Computed values

Our DFT code (PBEsol) gives WS2: monolayer WS2 with 1 Au, 1 P and 1 W added, and 2 S removed, structure 80aef3 an E − E_initial of 0.42 eV.
PBE predicts that BaLa₄Y₅ [P6̄m2] has a net magnetic moment μ of 0.0 μB/atom.
VASP (PBE) gives 10 um 3C-C with 2E15/cm3 doping a breakdown voltage VB of 2080 V, an E_max at breakdown of 2.39 MV/cm and a hole impact-ionization threshold Eth of 6.28 eV.
r²SCAN gives La₃CuSnS₇ [P6₃] a volumetric mass density of 4.82 g/cc, a decomposition energy ΔEd (compound minus competing phases) of -38 meV atom⁻¹ and an energy of cohesion of 5.09 eV atom⁻¹. As measured, it has a density of 4.922 g/cm³ (hexagonal, calculated from X-ray cell).
r²SCAN ΔSCF with a full core hole gives a surface of Cl–Si(O)–NH–Si–Br dimers subjected to a strain of +1% a Si 2p CLS (right atom) of 1.37 eV.
VASP (mBJ) gives 0.6 µm of AlAs, doped to 1e15 cm⁻³ a breakdown voltage VB of 32.5 V and a field strength for a hole impact ionisation rate of 10⁴ per cm of 0.589 MV/cm.
r²SCAN predicts that Ni₃Si₅As [Imm2] has a V/N of 14 A^3/atom.
r²SCAN+rVV10 gives the (0001) surface plane of HgHf₂TiS₆ [R3̄] a surface energy γ of 0.1 J/m2.
r²SCAN+D4 gives Ag2HfBr6 [R-3] a V/N of 29 A^3/atom.
HSE06 defect energies in mass action predicts that WSe2, doped with 10^20.54 cm⁻³ Nb, grown at 1100 °C with anion share 0.6 has a log₁₀ of the valence-band hole concentration in cm⁻³ of 20.54, a log₁₀ of the solute saturation concentration in cm⁻³ of 21.03 and a supersaturation (μ − μ_sat) of -0.328 eV.
r²SCAN gives CaOsSi₃ [I4mm] a V/N of 17 A^3/atom.
r²SCAN+rVV10 predicts that ordered K₀.₅Na₀.₅Po [P6₃/mmc] has a V/N of 40 A^3/atom.
r²SCAN gives Ba2OsH6 [Fm-3m] a calculated band gap Eg of 2.2 eV.
r²SCAN predicts that BaSm₂PdO₅ [P4/mbm] has a volumetric mass density of 7.92 g/cc and a decomposition energy ΔEd (compound minus competing phases) of -33 meV atom⁻¹.
VASP (PBEsol with hybrid band edges) gives beryllium-doped GaAs with a dopant concentration of 10^19 cm⁻³, grown at 850 °C and anion share 0.5 a log₁₀ of the valence-band hole concentration in cm⁻³ of 19.00, an acceptor ionisation energy of 0.0202 eV and a supersaturation (μ − μ_sat) of -0.491 eV.
r²SCAN gives EuIr₂Sb₂ [P4/nmm] a V/N of 22 A^3/atom.
VASP (PBEsol with hybrid band edges) predicts that cubic GaN doped with magnesium to a concentration of 10^16 cm⁻³ and grown at 1000 °C, anion share 1 and a hydrogen pressure of 10^0 bar (remark: hydrogen from H2 or its compound with the anion, whichever gives it the lower chemical potential) has an acceptor ionisation energy of 0.127 eV.
r²SCAN+rVV10 gives W₂SCl₂ [Cmcm] a net magnetic moment μ of 0.0 μB/atom.
r²SCAN gives PdAuZnGa [P4/nmm] a volumetric mass density of 12.01 g/cc, an energy of cohesion of 3.30 eV atom⁻¹ and a Fermi-level density of states of 0.282 per eV per atom.
r²SCAN predicts that MnFeSb [P4/nmm] has a V/N of 18 A^3/atom.
PBE gives Pt₂B₂N [I4/mmm] a net magnetic moment μ of 0.0 μB/atom.
r²SCAN+rVV10 predicts that ZrHg [P4/mmm] has a volumetric mass density of 11.52 g/cc and a decomposition energy ΔEd (compound minus competing phases) of -59 meV atom⁻¹.
HSE06 momentum matrix elements and transition energies predicts that lithium complexed with oxygen in Al₂₀Ga₁₆N₃₆ has an electron radiative capture coefficient of 0.287 10⁻¹³ cm³/s.
VASP (PBEsol) gives mercury-doped GaAs with a dopant concentration of 10^20.1 cm⁻³, grown at 900 °C and anion share 0.75 a log₁₀ of the valence-band hole concentration in cm⁻³ of 20.10 and a supersaturation (μ − μ_sat) of 0.347 eV.
an estimate of Eu²⁺'s light (r²SCAN+U ΔSCF and a learned potential's force constants) predicts that ordered SrBr₁.₆Cl₀.₄ [P4/n] has an estimated Stokes shift of the Eu²⁺ emission of 0.12 eV and a predicted full width at half maximum of Eu²⁺ emission at 300 K of 132 meV.
r²SCAN+rVV10 gives the (001) surface plane of Ruddlesden-Popper barium orthoplumbate [I4/mmm] a surface energy γ of 0.8 J/m2.
r²SCAN+rVV10 gives the (001) surface plane of Au₃In [Pmmn] (another termination) a surface energy γ of 0.9 J/m2.
VASP (PBEsol) predicts that Si with 8.5×10¹⁴ cm⁻³ P (remark: the next with an even envelope) has a next-level splitting of 7.21 meV.
VASP (PBEsol with hybrid band edges) predicts that a crystal of ZnTe with arsenic doping of 10^20.2 per cm³, thermally annealed at 500 °C following 900 °C growth at anion share 0.23 under hydrogen at 10^−1 bar has a log₁₀ of the valence-band hole concentration in cm⁻³ of 20.00, a log10 of the compensating charge density in e/cm³ of 19.68 and a supersaturation (μ − μ_sat) of 0.363 eV.
HSE (25% exact exchange in Si, 33% in Ge) predicts that a crystal of germanium grown at 900 °C with gallium impurities at a density of 10^20.17 cm⁻³ has an acceptor ionisation energy of 0.00983 eV.
r²SCAN predicts that Hf₂Ge [I4/mcm] has a formation energy per atom of -0.7 eV atom⁻¹.
Our DFT code (r²SCAN) predicts that silicon containing 10^20.4 gallium atoms per cm³, grown in a 10^−4 bar hydrogen atmosphere at 1200 °C and then heat-treated at 600 °C has a log₁₀ of the valence-band hole concentration in cm⁻³ of 20.40, an acceptor ionisation energy of 0.0398 eV, a log10 of the compensating charge density in e/cm³ of 14.35 and a supersaturation (μ − μ_sat) of -0.0676 eV.